DFT results

Crystal, Symmetry, System, Functional, Remark, Result, observed
rhombohedral lanthanum ferrite, -, -, WC, -, density of states within about 0.2 eV of the Fermi level 0.524 states/eV per atom; largest spin moment on one atom 2.957 μB, "LaFeO3 (orthorhombic perovskite, Pnma): ordered moment = 4.6 μB (for Fe)"
PtRu₂Pd₃Si₃, "Amm2, No. 38", biaxially strained by -1% in the (001) plane, DFT-LDA, -, density of states within about 0.2 eV of the Fermi level 0.555 states/eV per atom, -
Zn₂AuMn₃, "Cmmm, No. 65", -, r2SCAN+rVV10, -, density of states within about 0.2 eV of the Fermi level 0.434 states/eV per atom; spin polarisation near the Fermi level -24.64 %; largest spin moment on one atom 3.825 μB, -
MoNaSO, "R3m, No. 160", "ε_biax = +2% in the (0001) plane, all other strains zero", GGA-PBEsol, -, "density of states within about 0.2 eV of the Fermi level 0.423 states/eV per atom; mean Fermi velocity 4.418 10⁵ m/s; energy relative to the unstrained cell 8.332 meV/atom; mean in-plane stress, positive in tension 4.819 GPa", -
NiIr, Pm-3m, at 1.5 GPa, r2SCAN meta-GGA, -, density of states within about 0.2 eV of the Fermi level 1.049 states/eV per atom; mean Fermi velocity 4.427 10⁵ m/s, -
AuZn, R-3m, -, LAK, -, density of states within about 0.2 eV of the Fermi level 0.291 states/eV per atom; mean Fermi velocity 11.44 10⁵ m/s, -
Nb₂Ta₂CN₃, "P6̄m2, No. 187", -, GGA-PBE, doubtful, density of states within about 0.2 eV of the Fermi level 0.383 states/eV per atom, -
ZrTaC2, R-3m, +3.6% shear strain between [0001] and [1-100], GGA-PBE, -, density of states within about 0.2 eV of the Fermi level 0.292 states/eV per atom; mean Fermi velocity 7.102 10⁵ m/s; energy relative to the unstrained cell 11.16 meV/atom; shear stress 8.188 GPa, -
In₂NAs, "P3m1, No. 156", -, GGA-PBE, -, density of states within about 0.2 eV of the Fermi level 0.203 states/eV per atom, -
MgPd₂Li, "Fm3̄m, No. 225", -, GGA-PBEsol, -, density of states within about 0.2 eV of the Fermi level 0.189 states/eV per atom; mean Fermi velocity 10.68 10⁵ m/s, -
Ni₅Fe₂Mn, "C222, No. 21", -, GGA-PBEsol, -, density of states within about 0.2 eV of the Fermi level 0.944 states/eV per atom; spin polarisation near the Fermi level -37.76 %; largest spin moment on one atom 2.905 μB, -
Ru₃YSi₂, "P6/mmm, No. 191", -, vdW-DF-cx, -, density of states within about 0.2 eV of the Fermi level 0.975 states/eV per atom, -
RuSi₂, "Fm3̄m, No. 225", using the NiSi₂ cell parameters, GGA-PBE, -, density of states within about 0.2 eV of the Fermi level 0.641 states/eV per atom; mean Fermi velocity 6.173 10⁵ m/s; elastic constant C11 261.1 GPa; elastic constant C12 294.5 GPa; elastic constant C44 -35.90 GPa, -
NiCo₂FeB₂, "Fmm2, No. 42", biaxially strained by -3% in the (100) plane, WC, -, density of states within about 0.2 eV of the Fermi level 0.911 states/eV per atom; spin polarisation near the Fermi level -48.58 %; largest spin moment on one atom 1.909 μB, -
Ga₂ScTaBe₂, "P3̄m1, No. 164", P = 4 GPa, AM05, -, density of states within about 0.2 eV of the Fermi level 0.382 states/eV per atom, -
fluorite-type purple plague, -, -0.5% axial strain in the [111] direction, LDA (VWN), -, density of states within about 0.2 eV of the Fermi level 0.307 states/eV per atom; mean Fermi velocity 10.85 10⁵ m/s, -